## BiGaCS [R3m], sheet, 3 layers
PBE+D4 results
remark: doubtful
ionization potential: 6.23 eV

## rutile (TiO2), (001) slab, 4.5 Å thick film
HSEsol results
ionization potential: 6.46 eV
experiment: ionisation energy 7.36 eV (single crystal, (001) face, photoelectron spectroscopy)

## SnS2 (001) surface [No. 227], 5.2 Å thick film
DFT (PBEsol) results
ionization potential: 5.91 eV
experiment: SnS2 (2H polytype, hexagonal layered, P-3m1): ionisation energy 6.44 eV (single crystal, (001) face, 300 K, XPS valence band and secondary electron cut-off)

## A-La2O3 (0001) surface, 18.5 Å thick film
DFT (PBE) results
ionization potential: 5.53 eV

## ordered Sn0.5Si0.5O2 (010) surface [No. 65], 12.9 Å thick film
DFT (PBEsol) results
ionization potential: 7.32 eV

## In2GaPAs2 (11-20) surface [No. 156], 4.2 Å thick film
DFT (r2SCAN) results
ionization potential: 5.52 eV

## MgSn5O6 [No. 8], two-dimensional crystal, number of layers: 2
DFT (LDA) results
remark: doubtful
ionization potential: 5.06 eV

## cubic diamond (C), (111) slab, 10.3 Å slab, dangling bonds saturated with H
MS2 results
ionization potential: 3.84 eV

## NbP (110) surface [No. 109], 12.9 Å thick film
DFT (r2SCAN) results
ionization potential: 3.86 eV

## Al3PAs2 (010) surface [No. 44], 12.0 Å thick film
PW91 results
ionization potential: 5.49 eV

## CdCl2 [R-3m], sheet, 3 layers
HSE06@PBE results
ionization potential: 8.91 eV

## GaAlNP (11-20) surface [No. 156], 3.5 Å thick film
MS2 results
ionization potential: 5.71 eV

## Al2O3 (11-20) surface [No. 148], 4.8 Å thick film
DFT (PBE) results
ionization potential: 6.95 eV

## LiH (001) surface [No. 225], 16.1 Å thick film
DFT (r2SCAN) results
ionization potential: 4.31 eV

## PbSn3O8 (010) surface [No. 65], 10.3 Å thick film
PBE+D3(BJ) results
ionization potential: 7.17 eV

## YNaOS (11-20) surface [No. 156], 4.2 Å thick film
HSE06@PBE results
ionization potential: 5.74 eV